Benchmark for Pd8In2Se (P4/mmm)

Lattice constant c: calculated: LDA 10.88 Å | measured: 10.945 Å (powder X-ray diffraction); 10.952 Å (powder diffraction)
Lattice constant a: calculated: LDA 3.963 Å | measured: 4.007 Å (powder X-ray diffraction); 4.005 Å (powder diffraction)